{"formula": "Hf3S4Se2", "sg": "P3m1", "xc": "optB86b-vdW", "atomic volume [A^3/atom]": 23.0}
{"formula": "MgZn2O3 (magnesium zinc oxide)", "sg": "P6_3mc", "case": "(10-10) plane strained biaxially by +2%", "xc": "rigid-ion Morse (force field)", "atomic volume [A^3/atom]": 11.9}
{"formula": "W4S5Se3", "sg": "Cm", "case": "ordering with Cm symmetry, 55% of pairs unlike", "xc": "PET-OMat-S+D3(BJ) (machine-learned potential)", "ΔHf [eV atom⁻¹]": -0.80}
{"formula": "Cd2SeSO8", "sg": "Amm2", "case": "(001) plane strained biaxially by +1.6%", "xc": "PBE+D3(BJ)", "me* [m_0]": 0.41}
{"formula": "rock-salt InP", "sg": "Fm-3m", "experiment": "InP (F-43m): shear modulus = 33 GPa, Young's modulus = 86 GPa; InP (zincblende, F-43m): Poisson's ratio = 0.37 (single crystal, 300 K, stress and strain within (111) plane, derived from measured elastic constants, ultrasound velocity)", "xc": "DFT-PBE", "DOS near EF (about ±0.2 eV) [states/eV per atom]": 0.549, "avg. Fermi velocity vF [10⁵ m/s]": 7.161, "GH [GPa]": 35.60, "VRH Young's modulus [GPa]": 91.97, "energy relative to zinc blende [meV atom⁻¹]": 240.2, "Poisson's ratio (Voigt–Reuss–Hill average)": 0.292}
{"formula": "BaSrRuHfO6", "sg": "F-43m", "xc": "DFT-r2SCAN", "DOS near EF (about ±0.2 eV) [states/eV per atom]": 0.269, "near-EF spin polarization [%]": -100, "largest atomic spin magnetic moment [Bohr magnetons]": 1.443}
{"formula": "TiN (titanium nitride)", "sg": "Fm-3m", "case": "in the unit cell of HfN", "experiment": "unstrained TiN (Fm-3m): shear modulus = 173 GPa (Brillouin scattering), Young's modulus = 450 GPa (298 K); unstrained TiN (cubic, Fm-3m): C11 = 625 GPa, C12 = 165 GPa", "xc": "DFT (LDA)", "DOS near EF (about ±0.2 eV) [states/eV per atom]": 0.529, "avg. Fermi velocity vF [10⁵ m/s]": 5.906, "GH [GPa]": 111.8, "VRH Young's modulus [GPa]": 255.4, "elastic tensor component C11 [GPa]": 225.7, "elastic tensor component C12 [GPa]": 65.88}
{"formula": "CoMgCr4O8 (cobalt magnesium chromium oxide)", "sg": "F-43m", "xc": "DFT-PBEsol", "remark": "not the ground state", "largest atomic spin magnetic moment [Bohr magnetons]": 2.852}
{"formula": "InAlP2 (indium aluminum phosphide)", "sg": "P3m1", "xc": "DFT (LDA)", "bulk modulus [GPa]": 79}
{"formula": "Au-Cu compound AuCu2", "sg": "I4/mmm", "case": "uniaxially strained by -0.5% along [110]", "xc": "DFT-PBEsol", "DOS near EF (about ±0.2 eV) [states/eV per atom]": 0.302, "avg. Fermi velocity vF [10⁵ m/s]": 10.30, "strain energy [meV atom⁻¹]": 0.126, "uniaxial normal stress (compression negative) [GPa]": -0.587}
{"formula": "WSSe", "sg": "P-6m2", "case": "(0001) plane strained biaxially by +1.6%", "xc": "r2SCAN+D3(BJ)", "atomic volume [A^3/atom]": 19.7}
{"formula": "rhombohedral LiNbO3", "sg": "R3c", "case": "starting from the monoclinic Cc structure", "experiment": "formation enthalpy = -1338 kJ/mol", "xc": "DFT-PBEsol", "ΔHf [eV atom⁻¹]": -2.68}
{"formula": "TiMoN (titanium molybdenum nitride)", "sg": "Imma", "xc": "DFT-PBEsol", "atomic volume [A^3/atom]": 11.8}
{"formula": "half-Heusler ScPtSb", "xc": "HSEsol", "computed band gap [eV]": 0.97}
{"formula": "CuAlTi2O6 (copper aluminum titanium oxide)", "sg": "R3", "xc": "DFT-PBEsol", "remark": "without LO-TO splitting", "highest-frequency Γ mode without LO–TO splitting [cm-1]": 708}
{"formula": "TaP", "sg": "P-6m2", "xc": "PET-MAD-S 1.6 (machine-learned potential)", "softest optical mode frequency at q = 0 (negative if unstable) [cm-1]": 345.3}
{"formula": "Cd6P3As", "sg": "R-3m", "xc": "DFT-PBEsol", "ΔHf [eV atom⁻¹]": 0.14}
{"formula": "Tl2OsCl3Br3", "sg": "Fmm2", "case": "(001) plane strained biaxially by +1.2%", "xc": "DFT-PBEsol", "DOS near EF (about ±0.2 eV) [states/eV per atom]": 0.498, "near-EF spin polarization [%]": -95.07, "largest atomic spin magnetic moment [Bohr magnetons]": 1.249, "strain energy [meV atom⁻¹]": 0.451, "average of the two in-plane principal stresses (tension taken as positive) [GPa]": 0.292}
{"formula": "AlN (aluminum nitride)", "case": "atomically thin sheet", "xc": "DFT-PBEsol", "CBM depth below vacuum [eV]": 2.44}
{"formula": "Mn-Fe-Ni compound MnFe2Ni9", "sg": "P4/mmm", "xc": "DFT-PBE", "DOS near EF (about ±0.4 eV) [states/eV per atom]": 0.828, "near-EF spin polarization [%]": -37.94, "largest atomic spin magnetic moment [Bohr magnetons]": 3.234}
{"formula": "HInO2", "sg": "Pmn21", "case": "-2.4% biaxial strain in the (001) plane", "xc": "DFT-PBE", "strain energy [meV atom⁻¹]": 8.710, "average of the two in-plane principal stresses (tension taken as positive) [GPa]": -5.476}
{"formula": "Ga3Al4P7 (gallium aluminum phosphide)", "sg": "R3m", "case": "ordering with R3m symmetry, 29% of pairs unlike", "xc": "DFT (LDA)", "computed Eg^dir [eV]": 1.797}
{"formula": "LiMg", "sg": "P4/mmm", "case": "on the lattice of LiBi", "xc": "DFT-PBE", "remark": "doubtful", "avg. Fermi velocity vF [10⁵ m/s]": 9.320}
{"formula": "CuSbOSe", "sg": "R3m", "case": "P = 8 GPa", "xc": "SevenNet-l3i5 (machine-learned potential)", "atomic volume [A^3/atom]": 17.1}
{"formula": "Ga3AlP3As", "sg": "Cm", "case": "(001) plane strained biaxially by +1%", "xc": "DFT-PBE", "me* [m_0]": 0.11}
{"formula": "cubic BaTiO3", "sg": "Pm-3m", "case": "+1.5% biaxial strain in the (110) plane", "xc": "DFT-PBEsol", "strain energy [meV atom⁻¹]": 6.206, "average of the two in-plane principal stresses (tension taken as positive) [GPa]": 5.363}
{"formula": "TaReS3Se", "sg": "P3m1", "xc": "PBE+D3(BJ)", "DOS near EF (about ±0.4 eV) [states/eV per atom]": 0.635, "near-EF spin polarization [%]": 5.37, "largest atomic spin magnetic moment [Bohr magnetons]": 0.206}
{"formula": "Ba2TiVS6 (barium titanium vanadium sulfide)", "sg": "P-3m1", "xc": "MACE-MPA-0 (machine-learned potential)", "atomic volume [A^3/atom]": 22.9}
{"formula": "Cd3Ta", "sg": "I4/mmm", "case": "at 8 GPa", "xc": "DFT-PBE", "DOS near EF (about ±0.2 eV) [states/eV per atom]": 0.823, "avg. Fermi velocity vF [10⁵ m/s]": 3.568}
{"formula": "C", "sg": "Fd-3m", "case": "+1% biaxial strain in the (111) plane, other dimensions held", "experiment": "unstrained C (diamond, Fd-3m): static permittivity = 5.5 (298 K)", "xc": "DFT-PBEsol", "εs": 5.9}
{"formula": "rhombohedral Al4C3", "case": "(0001) plane strained biaxially by +1.5%", "experiment": "unstrained Al4C3 (R-3m): volume = 11.42 Å³/atom (diffraction)", "xc": "DFT (LDA)", "atomic volume [A^3/atom]": 11.3}
{"formula": "Mn3AlC (manganese aluminum carbide)", "sg": "Pm-3m", "xc": "MACE-MPA-0 (machine-learned potential)", "atomic volume [A^3/atom]": 11.3}